{"formula": "CaAg5", "sg": "F-43m", "xc": "PET-OMat-S (machine-learned potential)", "mean atomic volume [Å3/atom]": 20.5}
{"formula": "Y3Si", "sg": "Pm-3m", "xc": "OFR2", "electronic DOS in a window of about ±0.2 eV centered on the Fermi energy [states/eV per atom]": 1.259, "average Fermi velocity [10⁵ m/s]": 3.270}
{"formula": "HfSn2S5Se", "sg": "Cm", "xc": "PET-MAD-S 1.6+D3(BJ) (machine-learned potential)", "E_form [eV/atom]": -0.96}
{"formula": "Cd6Se2TeS3", "sg": "P1", "xc": "DFT (PBEsol)", "E_form [eV/atom]": -0.56}
{"formula": "ZrTaV2Ge2", "sg": "P4mm", "xc": "r2SCAN meta-GGA", "mean atomic volume [Å3/atom]": 15.9}
{"formula": "Si (silicon)", "sg": "Ia-3", "xc": "SCC-DFTB (tight binding)", "mean atomic volume [Å3/atom]": 18.5, "measured": "volume = 18.26 Å³/atom (diffraction)"}
{"formula": "MoRu3Al2", "sg": "P4/mmm", "xc": "AM05", "E_form [eV/atom]": -0.46}
{"formula": "Ca2Cd3Se4Te", "sg": "Cm", "xc": "r2SCAN meta-GGA", "remark": "doubtful: the cell and its end members may not have kept one structure", "energy of mixing ΔE_mix (reference states: Ca5Se4Te and Cd5Se4Te, both in space group I4/m) [meV atom⁻¹]": 11.24}
{"formula": "Hf3TiIn", "sg": "Imm2", "case": "+1% uniaxial strain along [100]", "xc": "DFT (PBEsol)", "electronic DOS in a window of about ±0.2 eV centered on the Fermi energy [states/eV per atom]": 1.079, "strain energy E_s [meV atom⁻¹]": 0.267, "σ (uniaxial, tension positive) [GPa]": 0.570}
{"formula": "Re2CoZn", "sg": "P4mm", "case": "with the lattice vectors of Mn2CoZn", "xc": "HSE06 hybrid DFT", "calculated energy band gap [eV]": 0.00}
{"formula": "V2B", "sg": "I4/mcm", "xc": "r2SCAN meta-GGA", "electronic DOS in a window of about ±0.4 eV centered on the Fermi energy [states/eV per atom]": 0.557, "highest phonon frequency at q = 0 for the cell used in the calculation [cm^-1]": 633.4}
{"formula": "Cu2InMnSe4", "sg": "I-42m", "xc": "HSE06 hybrid DFT", "mean atomic volume [Å3/atom]": 23.9}
{"formula": "AgCuAl2O4", "sg": "P-6m2", "xc": "r2SCAN meta-GGA", "remark": "doubtful", "hole effective mass (harmonic mean over directions) [m_e]": 6.433}
{"formula": "Y3SbSe2", "sg": "Immm", "xc": "r2SCAN+D3(BJ)", "mean atomic volume [Å3/atom]": 25.5}
{"formula": "BeAg2TiSe4", "sg": "I-4", "xc": "HSE06 hybrid DFT", "lowest optical phonon frequency at Γ (imaginary shown as negative) [cm^-1]": 34.74}
{"formula": "SrGa3Al", "sg": "I4mm", "xc": "r2SCAN meta-GGA", "electronic DOS in a window of about ±0.2 eV centered on the Fermi energy [states/eV per atom]": 0.201, "Drude plasma energy ħω_p averaged over directions [eV]": 4.688, "in-plane Drude plasma frequency [eV]": 5.415, "c-axis Drude plasma frequency [eV]": 2.700, "ρ_0λ averaged over transport directions [10⁻¹⁶ Ω m²]": 22.63, "in-plane ρλ product [10⁻¹⁶ Ω m²]": 17.40}
{"formula": "HgInSbS", "sg": "Cm", "xc": "DFT (PBEsol)", "highest phonon frequency at q = 0 for the cell used in the calculation [cm^-1]": 285.3}
{"formula": "Ag (silver)", "case": "(111)-plane biaxial strain: -1.5%", "xc": "SCC-DFTB (tight binding)", "electronic DOS in a window of about ±0.2 eV centered on the Fermi energy [states/eV per atom]": 0.332, "average Fermi velocity [10⁵ m/s]": 11.77, "strain energy E_s [meV atom⁻¹]": 3.955, "average in-plane stress (σ_xx + σ_yy)/2 (tensile > 0) [GPa]": -2.334}
{"formula": "Sn2Ge2Se3Te", "sg": "Pm", "xc": "DFT-LDA", "hole effective mass (harmonic mean over directions) [m_e]": 0.310}
{"formula": "OsHBr6", "sg": "C2/m", "case": "external pressure of 2 GPa", "xc": "B1WC", "calculated energy band gap [eV]": 1.17}
{"formula": "La2GaAl2Ge", "sg": "P-6m2", "case": "(0001)-plane biaxial strain: -0.5%", "xc": "DFT (PBEsol)", "remark": "without LO-TO splitting", "highest optical phonon frequency at Γ [cm^-1]": 356}
{"formula": "NiO", "sg": "Fm-3m", "xc": "r2SCAN+rVV10", "remark": "not the ground state", "mean atomic volume [Å3/atom]": 9.1, "measured": "volume = 9.12 Å³/atom (diffraction)"}
{"formula": "WMo3", "sg": "Cmmm", "xc": "r2SCAN+SOC", "E_form [eV/atom]": 0.01}
{"formula": "Hg5S4Te", "sg": "R3m", "xc": "DFT (PBEsol)", "Hill shear modulus [GPa]": 14.34, "VRH-averaged elastic modulus E [GPa]": 39.55, "elastic constant C11 [GPa]": 75.55, "elastic constant C12 [GPa]": 47.86, "elastic constant C13 [GPa]": 39.00, "elastic constant C33 [GPa]": 87.63}